| crystal | symmetry | case | method | remark | result | experiment |
|---|---|---|---|---|---|---|
| RbY(TeO3)2 | Pnma | - | rVV10 | - | enthalpy of formation -2.03 eV atom⁻¹ | - |
| cubic strontium titanium oxide | No. 221 | - | HSEsol | - | enthalpy of formation -3.39 eV atom⁻¹ | formation enthalpy -397 kcal/mol (perovskite, 298 K) |
| wolframite indium orthotantalate | No. 13 | - | HSE06 hybrid DFT | - | calculated E_gap 5.32 eV | - |
| barium bismuth indium selenide Ba2BiInSe5 | No. 36 | - | AM05 | - | V/N 30.2 Å3/atom | volume 30.29 Å³/atom (293 K, diffraction) |
| orthorhombic molybdenum hemicarbide | - | - | r2SCAN meta-GGA | - | length of lattice vector a 4.730 Å; b 6.061 Å; lattice parameter c 5.216 Å | a = 4.731 Å (powder XRD, on the paper's own axes) |
| lanthanum copper oxyselenide (LaCuOSe) | No. 129 | structure relaxed at the r²SCAN level | LAK | - | calculated E_gap 1.99 eV | band gap 2.8 eV (powder, diffuse reflectance absorption edge) |
| cobalt manganese germanide Co2MnGe | No. 225 | - | LAK | - | spin moment of cobalt 1.17 Bohr magnetons; spin moment of manganese 3.34 Bohr magnetons | ordered moment 0.93 μB (for Co, XMCD), ordered moment 3.61 μB (for Mn, spin moment, neutron scattering) |
| Cs4Ge(P2Se6)2 | No. 29 | - | GGA-PBE | it relaxed far from the starting structure | length of lattice vector a 15.415 Å; lattice parameter c 25.432 Å | a = 14.327, b = 7.62, c = 24.63 Å (293 K, diffraction, on the paper's own axes) |
| CuFeS2 | I-42d | - | GGA-PBEsol | the same as without the splitting, since it is a metal in PBEsol | highest Γ-point phonon frequency including LO-TO splitting 389 cm^-1 | - |
| rhombohedral bismuth iodide | No. 148 | - | GGA-PBEsol | - | V/N 43.2 Å3/atom | volume 42.23 Å³/atom (diffraction) |
| chalcopyrite copper gallium disulfide | - | structure relaxed at the r²SCAN level | r2SCAN with independent particles and HSE06's gap, where absorption reaches 1 per μm | - | calculated opt. band gap 2.26 eV | band gap 2.4 eV (chalcopyrite, direct) |
| cubic tricobalt tetraoxide | - | - | HSE06 hybrid DFT | - | length of lattice vector a 8.055 Å | a = 8.083 Å (spinel) |
| rubidium copper titanium sulfide Rb2Cu2TiS4 | No. 132 | structure relaxed at the r²SCAN level | HSE06 with spin-orbit coupling | - | calculated E_gap 2.63 eV | band gap 2.19 eV (optical absorption) |
| Ba9SrTi10O30 | P4 | - | r2SCAN0 | of the electrons alone, at long wavelengths | refractive index 2.18; n_max − n_min 0.0890 | - |
| B1 potassium iodide | - | - | optB86b-vdW | - | length of lattice vector a 7.014 Å | a = 7.05 Å (298 K) |
| cochromite (cobalt(II) chromite) | - | cell and ions relaxed in r2SCAN+U | GGA-PBEsol | on the structure from r²SCAN+U | high-frequency dielectric constant 15.9 | - |
| orthorhombic cadmium orthostannate | - | - | GGA-PBEsol | - | enthalpy of formation -1.39 eV atom⁻¹ | - |
| orthorhombic α-copper thiocyanate | - | - | vdW-DF-cx | - | length of lattice vector a 6.543 Å; b 10.984 Å; lattice parameter c 7.093 Å | a = 6.662, b = 10.994, c = 7.224 Å (diffraction, on the paper's own axes) |
| HfAu2 intermetallic | No. 139 | - | vdW-DF-cx | - | enthalpy of formation -0.61 eV atom⁻¹ | - |
| delta-CsPbI3 | Pnma | - | HSE06 hybrid DFT | - | V/N 47.1 Å3/atom | volume 44.51 Å³/atom (295 K, diffraction) |
| MnNb2O6 | Pbcn | - | B3LYP | - | V/N 12.1 Å3/atom | volume 11.73 Å³/atom (diffraction) |
| LaVO4 | P21/c | - | RPBE | - | length of lattice vector a 6.826 Å; b 7.413 Å; lattice parameter c 8.585 Å; ∠(a, c) 125.30 ° | b = 7.276, c = 6.717 Å (monoclinic monazite, 300 K, P21/n setting, powder XRD, on the paper's own axes) |
| barium ruthenium oxide Ba4Ru3O10 | No. 64 | - | RPBE | - | enthalpy of formation -1.75 eV atom⁻¹ | - |
| BaMn2Sb2 | I4/mmm | - | vdW-DF3-opt2 | - | length of lattice vector a 4.326 Å; lattice parameter c 13.917 Å | a = 4.397, c = 14.33 Å (tetragonal ThCr2Si2-type, single crystal, 300 K, single-crystal XRD) |